{"compound": "Y₂N", "space_group": "P3̄m1, trigonal", "system": "(011̄3) slab", "method": "r²SCAN+rVV10", "specific surface energy [J m-2]": 1.3}
{"compound": "beta-GeS₂", "observed": "volume 25.78 Å³/atom (diffraction)", "method": "r²SCAN+rVV10", "volume per atom [Å³ per atom]": 26}
{"compound": "Sc₃IrO₆", "space_group": "R3̄, rhombohedral", "method": "r²SCAN", "crystal density [g/cm³]": 5.99, "energy above the lowest-energy combination of other phases [meV atom⁻¹]": 74, "E_coh per atom [eV per atom]": 6.66}
{"compound": "zincospiroffite (Zn₂Te₃O₈)", "method": "phonons at Γ and the response to a field (r²SCAN)", "DC dielectric constant specified in the AMSET settings": 17.0, "effective polar-optical-phonon (POP) energy [meV]": 52}
{"compound": "gamma-Nb₄N₃", "space_group": "I4/mmm, tetragonal", "system": "(110) slab", "method": "GGA-PBEsol", "vacuum work function [eV]": 3.4}
{"compound": "WAl", "space_group": "P4/nmm, tetragonal", "method": "r²SCAN", "magnetic moment [Bohr magnetons per atom]": 0.0}
{"compound": "CaAs2P", "space_group": "P-1", "method": "r²SCAN", "volume per atom [Å³ per atom]": 22}
{"compound": "In₄Te", "space_group": "I4/m, tetragonal", "method": "r²SCAN+rVV10, with independent particles", "extinction coefficient k of the film at 193 nm": 1.88, "refractive index n of the film at 193 nm": 0.43}
{"compound": "InAsTe₃", "space_group": "P2₁/c, monoclinic", "method": "HSE", "computed minimum direct energy gap [eV]": 1.23, "bandgap calculated with spin–orbit coupling (SOC) [eV]": 1.15}
{"compound": "Li₃Zn₃ScTi₅O₁₆", "space_group": "P2₁, monoclinic", "method": "HSE", "strongest IR-active phonon frequency from the HSE06 hybrid functional [cm⁻¹]": 317, "maximum IR mode intensity calculated with HSE06 [km/mol per formula unit]": 2528, "volume-normalized sum of all IR mode intensities calculated with HSE06 [km/mol per Å³]": 99.71, "strongest IR line intensity normalized to the sum of all IR intensities, calculated with HSE06 [%]": 9, "highest Γ-point phonon frequency without LO–TO splitting (HSE06) [cm⁻¹]": 768}
{"compound": "In₃AsS₆", "space_group": "P1̄, triclinic", "method": "HSE06 with spin-orbit coupling where it matters, over all directions", "electron band mass [m_0]": 0.39}
{"compound": "Sr₃AlP₃", "space_group": "Cmce, orthorhombic", "method": "r²SCAN+rVV10", "crystal density [g/cm³]": 3.43, "energy above the lowest-energy combination of other phases [meV atom⁻¹]": -42, "E_coh per atom [eV per atom]": 4.15}
{"compound": "Zn₂GeO₄", "space_group": "R3̄, rhombohedral", "system": "gap: own, wavelength: 589, thickness: 500", "method": "r²SCAN", "computed Kane energy E_P of the lowest direct interband transition [eV]": 0.00}
{"compound": "CuMnHfS₄", "space_group": "Imma, orthorhombic", "method": "r²SCAN", "ΔH_f [eV per atom]": -1.2}
{"compound": "Hf₃B₄", "space_group": "Immm, orthorhombic", "method": "r²SCAN", "crystal density [g/cm³]": 11.84, "energy above the lowest-energy combination of other phases [meV atom⁻¹]": 9, "E_coh per atom [eV per atom]": 7.17, "density of states at the Fermi energy [per eV per atom]": 0.24}
{"compound": "NbCrGe", "space_group": "P-62m", "method": "r²SCAN+rVV10", "magnetic moment [Bohr magnetons per atom]": 0.8}